DFT results

the Er-Mg-Cu compound Er2MgCu2 (space group #127) was studied in r2SCAN, where its cell volume per atom equals 21 Å3/atom.
The (111) surface plane of Sm-Cd-Sn compound Sm2Cd3Sn3 (space group #47) was studied in r²SCAN+rVV10, where its γ_surf equals 1.1 J/m2.
the calcium magnesium telluride Ca3MgTe4 (space group #65) (carriers: holes) was studied in HSE06, where its smallest eigenvalue of the HSE06 hole effective mass tensor equals 0.50 m₀, its largest eigenvalue of the HSE06 hole effective mass tensor equals 0.58 m₀, its assured DOS mass md* for holes from HSE06 equals 0.61 m₀, its valence band complexity factor Nv*K* from HSE06 equals 1.2, its assured Nv*K* for holes (HSE06) equals 1.2 and its HSE06 minimum direct VB1–VB2 splitting near the VBM equals 0.02 eV.
Within r2SCAN, the tin molybdenum oxide SnMoO4 (space group #109) is found to have a formation enthalpy of -1.9 eV atom⁻¹.
ordered Rb0.5Li0.5Cl (space group #63) was studied in r2SCAN, where its clamped-ion permittivity ε∞ computed with the r2SCAN functional equals 2.38.
Within r2SCAN, Mg2Ge3O8 (space group R-3m) is found to have a theoretical density of 4.71 g cm⁻³, a decomposition energy (negative if stable) of 139 meV per atom and a cohesive energy per atom of 5.00 eV atom⁻¹.
Within derived from HSE06, and from the study of doping limits (r²SCAN, against HSE06's band edges), ordered In1.5Al0.5O3 (space group #148) is found to have a width of the Fermi-level window between the doping limits of 3.78 eV.
the barium lanthanum copper oxide Ba3La3Cu6O14 (space group #42) was studied in r²SCAN+rVV10, where its elongation of the equilibrium crystal habit equals 1.02, its equilibrium crystal shape (ECS) flatness equals 1.066, its area fraction of the dominant facet family in the Wulff shape equals 19 %, its mean specific surface energy of the Wulff polyhedron equals 1.19 J/m2, its formation energy E_f of 5 nm NPs equals -2.069 eV atom⁻¹ and its sphericity of the equilibrium crystal shape equals 0.96.
Experimentally, NiWO4 (P2/c) has a band gap of 2.97 eV (wolframite). Experimentally, NiWO4 (P2/c) has a smallest direct gap of 3.0 eV (nanostructure, UV-Vis-NIR absorbance). Within HSE06, the nickel tungsten oxide NiWO4 (space group #13) is found to have a calculated Eg (direct) of 4.03 eV and a calculated band gap with SOC of 3.90 eV.
Within r2SCAN, the (10-10) surface plane of C40 NbSi2 is found to have a γ_surf of 2.3 J/m2.
the titanium niobium carbide TiNb2C3 (space group #12) was studied in RPBE, where its DFT-RPBE adsorption energy E_ads of H equals 0.15 eV.
Within HSE06, PrZrO2N (space group P21/c) (remark: 4f levels left out) is found to have a calculated band gap Eg of 3.2 eV.
K2(NO2)(NO3) (space group #2) was studied in r2SCAN, where its magnetic moment per atom equals 0.0 μB per atom.
the Tb-Pt-Cu compound Tb4Pt3Cu (space group #6) was studied in r2SCAN, where its formation enthalpy equals -1.1 eV atom⁻¹.
Within HSE06, BaSrBiSbO6 (space group #146) is found to have a calculated Eg (direct) of 3.98 eV.
Ga at the Ge position (Ga_Ge) in BeZnGe2As4 (space group #121) was studied in a hydrogen-like model (on r²SCAN's band mass) (remark: a hydrogen-like estimate), where its acceptor ionisation energy (EA − EV) equals 0.02 eV and its deepest defect level measured from the nearest band edge equals 0.02 eV.
Within r2SCAN, the (118) surface plane of yttrium nickel aluminum germanide Y2NiAl4Ge2 (space group #139) (non-spin-polarized) is found to have a γ_surf of 1.2 J/m2.
Within r2SCAN, the niobium carbide Nb54C (space group #123) (non-spin-polarized) is found to have a theoretical density of 8.50 g cm⁻³, a cohesive energy per atom of 6.47 eV atom⁻¹ and a total density of states (TDOS) at EF of 1.369 per eV per atom.
ordered Ga0.125Al1.875CS (space group #5) was studied in r²SCANh, where its calculated band gap with SOC equals 2.60 eV, its theoretical density equals 2.83 g cm⁻³ and its decomposition energy (negative if stable) equals 13 meV per atom.
Within r2SCAN, the lanthanum copper selenide LaCuSe2 (space group #156) is found to have a formation enthalpy of -1.5 eV atom⁻¹.
Sc2Zn2Al (space group Cmmm) was studied in r2SCAN, where its cell volume per atom equals 18 Å3/atom.
Within r²SCAN+rVV10, the rubidium platinum telluride Rb2PtTe2 (space group #71) is found to have a cell volume per atom of 34 Å3/atom.
Within r2SCAN, the Ni-Au-In compound NiAuIn4 (space group #123) is found to have a theoretical density of 9.23 g cm⁻³, a decomposition energy (negative if stable) of 2 meV per atom, a cohesive energy per atom of 3.18 eV atom⁻¹ and a total density of states (TDOS) at EF of 0.35 per eV per atom.
SrNi7Ge12O32 (space group #8) was studied in r²SCAN+U, where its theoretical density equals 5.70 g cm⁻³ and its decomposition energy (negative if stable) equals 104 meV per atom.
Within r2SCAN, CsCl-type TmIr is found to have a shear modulus G of 41 GPa.
Within r²SCAN+rVV10, PdRh2Te6 (space group C2/m) is found to have a shear modulus G of 34 GPa and a Young's modulus of 89 GPa.
Within HSE06, KGe2N3 (space group #36) is found to have a calculated Eg (direct) of 3.33 eV and a calculated band gap with SOC of 3.33 eV.
The (10-11) surface plane of yttrium scandium gallium nitride Y8Sc18GaN27 (space group #156) was studied in r2SCAN, where its γ_surf equals 1.6 J/m2.
the Zr-Mn-Bi compound Zr4MnBi2 (space group #140) was studied in r2SCAN, where its theoretical density equals 8.32 g cm⁻³, its decomposition energy (negative if stable) equals -31 meV per atom, its cohesive energy per atom equals 4.77 eV atom⁻¹ and its total density of states (TDOS) at EF equals 0.41 per eV per atom.
the strontium aluminum nitride Sr3Al2N4 (space group #52) was studied in r²SCAN+rVV10, where its incompressibility equals 97 GPa.
Within r2SCAN, the (11-22) surface of Ti6ON (space group P-31c) (remark: on (11−22), with the saddle 0.28 eV below the gas) is found to have a dissociative adsorption barrier of gas-phase H2 (r2SCAN) of 0 eV.
Within r²SCANh, ordered Ag2Mg0.125Cd0.875SiS4 (space group #8) is found to have a cell volume per atom of 22 Å3/atom.